DFT results

Rh3Sn4, (100) film, about 12 Å thick, with Ni for the outermost Rh / DFT-PBEsol / work function 4.21 eV
Zr<sub>4</sub>PtCu (P4/mmm), (1 1 0) face, t<sub>film</sub> = 9.3 Å / optB88-vdW / work function 4.05 eV
WRu2Ga (P4/mmm), (110) surface, 6.3 Å film / optB88-vdW / work function 5.02 eV
TeSe<sub>2</sub>, Ga-on-Te substitution in a sheet, 1 in every 16 substituted / DFT (r2SCAN) / work function 5.76 eV
RuCuZn<sub>2</sub> (Fm-3m), (1 1 0) face, t<sub>film</sub> = 8.3 Å / rev-vdW-DF2 / work function 4.78 eV
ScGe<sub>2</sub> (Cmcm), (0 0 1) face, t<sub>film</sub> = 9.4 Å / hybrid DFT (HSE06) / work function 4.10 eV
Cu<sub>3</sub>Al (P3m1), (11-20) face, t<sub>film</sub> = 5.3 Å / r2SCAN+D4 / work function 4.26 eV
Fe<sub>4</sub>Co<sub>5</sub> (I4/mmm), (1 0 0) face, t<sub>film</sub> = 8.4 Å / r2SCAN+rVV10 / work function 3.91 eV
Ni<sub>3</sub>Si<sub>4</sub> (C2/m), (0 0 1) face, t<sub>film</sub> = 17.9 Å / HISS / work function 4.54 eV
YGe (Pnma), (1 0 0) face, t<sub>film</sub> = 3.9 Å / r2SCAN+rVV10 / work function 2.73 eV
SrCuGe (P-6m2), (11-20) face, t<sub>film</sub> = 10.4 Å / DFT (r2SCAN) / work function 3.37 eV
Sc<sub>3</sub>GeN (P4/mbm), (1 0 1) face, t<sub>film</sub> = 7.1 Å / DFT (r2SCAN) / work function 3.02 eV
Y<sub>5</sub>PtS<sub>4</sub> (I4/mmm), (1 0 0) face, t<sub>film</sub> = 7.8 Å / vdW-DF-cx / work function 2.66 eV
Y<sub>2</sub>Zn<sub>2</sub>Al (P4/mbm), (1 0 0) face, t<sub>film</sub> = 10.4 Å / DFT-PBEsol / work function 3.08 eV
Nb5TiC6 (C2/m), (010) surface, 14.1 Å film / hybrid DFT (HSE06) / work function 3.77 eV
Ta<sub>5</sub>Ru<sub>6</sub>Cu (Immm), (0 0 1) face, t<sub>film</sub> = 6.6 Å / DFT-PBEsol / work function 4.93 eV
SnPtO<sub>4</sub> (Cmmm), (0 1 0) face, t<sub>film</sub> = 13.2 Å / DFT (LDA) (remark: doubtful) / work function 6.44 eV
SrMgPd2Ga (I-4m2), (100) surface, 6.3 Å film / DFT-PBEsol / work function 3.67 eV
Hf<sub>4</sub>CuZn (P4/mmm), (1 1 0) face, t<sub>film</sub> = 6.7 Å / vdW-DF / work function 3.56 eV
La<sub>2</sub>PdAs (Cmcm), (0 0 1) face, t<sub>film</sub> = 8.7 Å / DFT-PBEsol / work function 3.04 eV
UOSe (P4/nmm), (1 0 0) face, t<sub>film</sub> = 3.8 Å / DFT (r2SCAN) (remark: doubtful) / work function 4.54 eV
BiSb<sub>2</sub>GaSe<sub>6</sub>, Zn-on-Ga substitution in a sheet, 1 in every 4 substituted / hybrid DFT (HSE06) (remark: doubtful) / work function 5.80 eV
TiTe<sub>2</sub> (P6<sub>3</sub>mc), 2D form, number of layers: 4 / DFT (LDA) (remark: doubtful: the result may have an error that comes from the set-up or the analysis) / work function 5.19 eV [measured: TiTe2 (1T-CdI2 type, P-3m1): work function = 5.5 eV ((001) face, very-low-energy electron diffraction)]
CaCu<sub>2</sub>P<sub>2</sub> (P4/nmm), (1 0 0) face, t<sub>film</sub> = 6.0 Å / DFT (r2SCAN) / work function 4.36 eV
WMoGe<sub>2</sub>Si<sub>2</sub> (P4/mmm), (1 1 0) face, t<sub>film</sub> = 4.6 Å / HSE12s+SOC / work function 4.50 eV
Mg<sub>3</sub>Zn<sub>2</sub>In (P4/mmm), (1 1 0) face, t<sub>film</sub> = 4.6 Å / HISS / work function 3.96 eV
Mg<sub>4</sub>Pt<sub>2</sub>PdAg (R-3m), (11-20) face, t<sub>film</sub> = 9.0 Å / DFT-PBEsol / work function 4.12 eV
LaPdSi (P6<sub>3</sub>/mmc), (11-20) face, t<sub>film</sub> = 4.2 Å / r2SCAN+rVV10+SOC / work function 3.67 eV
Ba3Al2Sn2, (100) film, about 11 Å thick / DFT-PBEsol / work function 3.17 eV
Ta<sub>2</sub>W<sub>2</sub>MoS<sub>10</sub> (Cm), 2D form, number of layers: 2 / N12 / work function 5.49 eV
HfTa<sub>3</sub>Si<sub>2</sub> (Fmm2), (1 1 0) face, t<sub>film</sub> = 4.4 Å / HISS+SOC / work function 4.09 eV
LaAu<sub>4</sub> (I4/mmm), (0 0 1) face, t<sub>film</sub> = 7.2 Å / hybrid DFT (HSE06) / work function 3.68 eV